DFT results

Formula, Space group, System, measured, Method, Remark, Result
Sr₂TiSnO₆, #87, under 6 GPa, -, rigid-ion Morse (force field), -, mean atomic volume 12.3 Å^3/atom
BiScS3, -, sheet, -, HSEsol, -, calculated bandgap 2.78 eV
Cu₃BrI₂, #8, "ordered, space group Cm", -, vdW-DF, -, mean atomic volume 28.4 Å^3/atom
Ta₂TiVC₄, #10, +2% isotropic strain within the (001) plane, -, MACE-MPA-0 (machine-learned potential), -, E_strained − E_unstrained 15.15 meV per atom; average of the two in-plane principal stresses (tension taken as positive) 11.36 GPa
Sc₄IrPtGa₂, #166, -, -, PET-OMat-S (machine-learned potential), -, enthalpy of formation -0.85 eV per atom
WS2, -, sheet, -, r2SCAN, -, E_vac − E_VBM 5.92 eV
silicon phosphide, -, "2D sheet, lattice parameters set to GeP values", -, PBEsol+D3, -, calculated smallest valence-to-conduction band gap at the same k-point 1.593 eV
19H-silicon carbide, -, +3% isotropic strain within the (0001) plane, unstrained SiC (P3m1): volume = 10.34 Å³/atom (diffraction), PBE, -, mean atomic volume 11.1 Å^3/atom
YAl₃O₆, #12, -2.4% isotropic strain within the (001) plane, -, HSE06@PBE, -, calculated smallest valence-to-conduction band gap at the same k-point 6.636 eV
Al₂Ga₂PAs₃, #6, -, -, PBEsol, without LO-TO splitting, maximum zone-center phonon frequency (no LO-TO splitting) 412 cm^-1
SrV₂As₂, #164, -, -, LAK, doubtful: it includes the strain energy of another functional's geometry, enthalpy of formation -0.61 eV per atom
ordered In₀.₅Ga₀.₅N, #166, -, -, PBEsol, -, mean atomic volume 11.0 Å^3/atom